DFT results

Q: What does DFT-HSE06 give for Ga4GeTe7 [P-3m1, No. 164] (in the unit cell of Sc4GeTe7)?
A: The calculated band gap is 0.0 eV.

Q: What does HSE06@PBE give for cristobalite-type BPO4 ((001) plane strained biaxially by +2.25%)?
A: The calculated band gap is 9.4 eV.

Q: What does WC give for Hf2GeSiO8 [I-4, No. 82] ((110) plane strained biaxially by -1.5%)?
A: The calculated band gap is 4.3 eV.

Task: estimate the DFT-PBEsol result for Pt3ZrSi3Ge [Pm, No. 6] ((001) plane strained biaxially by -2%).
Answer: calculated band gap 0.0 eV

Task: estimate the PBE0@PBE result for CuPt-ordered AlGaAs2 [R3m].
Answer: calculated band gap 2.0 eV

Task: estimate the GW (G₀W₀@PBE) result for BiSbS2I2 [Pmn21, No. 31] (uniaxially strained by +0.5% along [100]).
Answer: calculated band gap 2.2 eV

Q: What does DFT-PBE give for Ni2GeSi [P21/m] (+2% biaxial strain in the (001) plane)?
A: The calculated band gap is 0.0 eV.

Task: estimate the PBE+D3(BJ) result for MoWP2I2 [P-6m2, No. 187] (under an applied pressure of 4 GPa).
Answer: calculated band gap 0.0 eV

Q: What does DFT (LDA) give for W2SeTe3 [P3m1] (-2.4% biaxial strain in the (0001) plane, other dimensions held)?
A: The calculated band gap is 0.7 eV.

Q: What does PBEsol0 give for Sn2Ge2SSe3 [Pm, No. 6] (-3% (001) biaxial strain, out-of-plane dimension fixed)?
A: The calculated band gap is 1.1 eV.

When WSSe (P3m1) is measured, the optical gap is 1.89 eV (film, 1 layer, 4 K, reflectance contrast and photoluminescence).
Task: estimate the PBE0@PBE result for WSSe [P-6m2, No. 187] ((0001) plane strained biaxially by +3%).
Answer: calculated band gap 1.4 eV

Q: What does DFT (LDA) give for InSb3S6 [R3m, No. 160]?
A: The calculated band gap is 0.3 eV.

Task: estimate the BLYP result for OsNbO4 [Cmmm, No. 65] (uniaxially strained by +2% along [100]).
Answer: calculated band gap 0.0 eV

Q: What does r2SCAN+rVV10 give for Li4GeSiS6 [Cm, No. 8]?
A: The calculated band gap is 2.6 eV.

Task: estimate the rev-vdW-DF2 result for GeBiGaTe4 [R3m, No. 160] (+2% (0001) biaxial strain, out-of-plane dimension fixed).
Answer: calculated band gap 0.0 eV

Task: estimate the HSE06@PBE result for orthorhombic ZnSiN2 [Pna21, No. 33] (uniaxially strained by -1.5% along [010]).
Answer: calculated band gap 4.7 eV

When TaSe2 (R3m) is measured, the band gap is 0 eV (a metal, no gap).
Task: estimate the rev-vdW-DF2 result for 3R-TaSe2 [R3m] (started as R3m (form 1)).
Answer: calculated band gap 0.0 eV

In the lab, unstrained SiC (phase not stated) shows a band gap of 3.0 eV (indirect, at low temperature).
Q: What does DFT (LDA) give for SiC [P3m1, No. 156] ((0001) plane strained biaxially by +1.5%)?
A: The calculated band gap is 1.6 eV.

Q: What does HSE06@PBE give for a 2D form of GeBiSbTe4?
A: The calculated band gap is 0.8 eV.

As measured, FeTe2 (marcasite, Pnnm) has a band gap of 0.92 eV (polycrystal, thermal gap, from data above 600 K).
Task: estimate the SCAN result for FeTe2 [P63/mmc, No. 194].
Answer: calculated band gap 0.0 eV

Task: estimate the DFT (LDA) result for La3BiAl2O9 [P4/mmm].
Answer: calculated band gap 0.0 eV

As measured, Sc2O3 (cubic, Ia-3) has a band gap of 6.0 eV.
Task: estimate the DFT-PBEsol result for Sc2O3 [P-3m1, No. 164].
Answer: calculated band gap 3.3 eV

Task: estimate the HSE06@PBE result for BaCa2F6 [P-3m1] (-1.6% biaxial strain in the (0001) plane).
Answer: calculated band gap 8.9 eV

Task: estimate the r2SCAN+rVV10 result for IrRuNa4O6 [C2, No. 5].
Answer: calculated band gap 0.4 eV